First-principles data

## W2Al (P42/mnm)
DFT (PBE) results
remark: without LO-TO splitting
highest zone-center phonon: 457 cm⁻¹

## antifluorite Rb2Te (Fm-3m)
PET-MAD-S 1.6 (machine-learned potential) results
remark: without LO-TO splitting
highest zone-center phonon: 84 cm⁻¹

## CuIn2PS2 (I-4m2)
PET-MAD-S 1.6 (machine-learned potential) results
remark: without LO-TO splitting
highest zone-center phonon: 337 cm⁻¹

## YAuO2 (P63/mmc), +3% isotropic strain within the (0001) plane
DFT (PBE) results
remark: without LO-TO splitting
highest zone-center phonon: 648 cm⁻¹

## MnGe3Se3Te (P4/mmm)
MACE-MPA-0 (machine-learned potential) results
remark: not the ground state; without LO-TO splitting
highest zone-center phonon: 168 cm⁻¹

## rock-salt PbSe (Fm-3m), +1.6% biaxial strain in the (001) plane
DFT (r2SCAN) results
remark: without LO-TO splitting
highest zone-center phonon: 34 cm⁻¹
measured: unstrained PbSe (Fm-3m): zone-centre TO phonon 44 cm⁻¹ (300 K)

## B1 NaH, +1% isotropic strain within the (001) plane
DFT (PBE) results
remark: without LO-TO splitting
highest zone-center phonon: 517 cm⁻¹
measured: unstrained NaH (Fm-3m): highest zone-centre phonon 500.3 cm⁻¹ (powder, zone-centre TO phonon)

## γ-TiCu (P4/nmm)
DFT (PBE) results
remark: without LO-TO splitting
highest zone-center phonon: 298 cm⁻¹

## CuAu-ordered AgInSe2 (P-4m2)
r2SCAN+rVV10 results
remark: without LO-TO splitting
highest zone-center phonon: 211 cm⁻¹
measured: AgInSe2 (I-42d): highest zone-centre phonon 219 cm⁻¹ (single crystal, polarised far-infrared reflectivity at room temperature)

## ZrSSe, sheet
DFT (PBEsol) results
remark: without LO-TO splitting
highest zone-center phonon: 320 cm⁻¹

## GeSi3 (P3m1), biaxially strained by +2% in the (10-10) plane, cell otherwise fixed
SevenNet-0 (machine-learned potential) results
remark: without LO-TO splitting
highest zone-center phonon: 384 cm⁻¹
measured: Si0.75Ge0.25 (diamond-type random alloy, Fd-3m): highest zone-centre phonon 502 cm⁻¹ (film, 300 K, Raman scattering)

## B3 AlP, -2.4% isotropic strain within the (110) plane
DFT (PBE) results
remark: without LO-TO splitting
highest zone-center phonon: 449 cm⁻¹
measured: unstrained AlP (F-43m): zone-centre TO phonon 54.6 meV (300 K)